bcc Fe in Im-3m, (110) surface, 9.9 Å film; DFT (LDA); work function: 4.9 eV; vs lab value: work function 5.12 eV ((110) face)
WIrO4 in P21/c, (001) surface, 7.8 Å film; DFT-PBEsol; work function: 4.9 eV
body-centered cubic niobium, (110) surface plane, film thickness 7.0 Å; DFT (LDA); work function: 4.8 eV; vs lab value: work function 4.63 eV ((110) face)
antimony, (11-20) surface slab, about 11 Å thick, with germanium in place of the outermost antimony; DFT-PBE; work function: 4.2 eV
lithium tantalate in Cmcm, (010) surface plane, film thickness 15.0 Å; PW91; work function: 5.4 eV
TaSe2, Sb substituting for Ta in a sheet, 25% Sb; DFT-PBE (remark: doubtful); work function: 5.5 eV
titanium monosilicide, (010) surface slab, thickness ≈ 8 Å; DFT-PBE; work function: 3.6 eV
Ni2PtFe3 in Cmmm, (100) surface plane, film thickness 3.7 Å; DFT (LDA); work function: 4.7 eV
PtSn4 in Ccce, (001) surface, 6.5 Å film; DFT (LDA); work function: 4.3 eV; vs lab value: PtSn4 (orthorhombic PtSn4, Ccce): work function 4.7 eV (film, (010) face, photoemission secondary electron cut-off)
bcc gold, (111) surface plane, film thickness 13.1 Å; DFT-PBEsol; work function: 5.1 eV; vs lab value: Au (fcc, Fm-3m): work function 5.31 eV ((111) face)
RuRe in P-3m1, (10-10) surface plane, film thickness 9.5 Å; DFT-PBE; work function: 4.7 eV
ReVSi4 in C2/m, (100) surface plane, film thickness 7.7 Å; DFT-PBE; work function: 4.5 eV
NiFeB2 in Pmn2_1, (100) surface plane, film thickness 7.7 Å; DFT (r2SCAN) (remark: doubtful); work function: 5.1 eV
Pb2MoZrHf2 in Immm, (001) surface plane, film thickness 15.1 Å; DFT-PBE; work function: 4.2 eV
TiGeSi in Fdd2, (100) surface plane, film thickness 4.9 Å; DFT (r2SCAN); work function: 4.7 eV
C, Si substituting for C in a sheet, 1.85% Si; DFT-PBE (remark: doubtful); work function: 4.2 eV
gamma-nickel, (110) surface plane, film thickness 14.7 Å; DFT-PBEsol; work function: 4.7 eV; vs lab value: work function 5.04 eV (fcc, single crystal, (110) face, photoemission)
MnP-type cobalt monophosphide, (001) surface plane, film thickness 5.5 Å; DFT-PBE; work function: 5.0 eV
C49 TiSi2 in Cmcm, (001) surface, 8.9 Å film; SCAN; work function: 4.5 eV; vs lab value: TiSi2 (Fddd): work function 3.95 eV
BiSb3Se4Te2, neutral antisite Bi on the Se sublattice (site 2 of 4) in a sheet, 20-site supercell; DFT (r2SCAN) (remark: doubtful); work function: 5.0 eV
HfNbC2 in R-3m, (11-20) surface, 4.8 Å film; rev-vdW-DF2; work function: 4.1 eV
InSbSe3, neutral antisite Sb on the In sublattice in a sheet, 20-site supercell; DFT (LDA) (remark: doubtful); work function: 5.6 eV
SnAlAu2 in P-6m2, (11-20) surface plane, film thickness 4.1 Å; DFT-PBEsol; work function: 4.6 eV
Ti4CN in Cmmm, (100) surface, 7.1 Å film; DFT-PBEsol; work function: 3.1 eV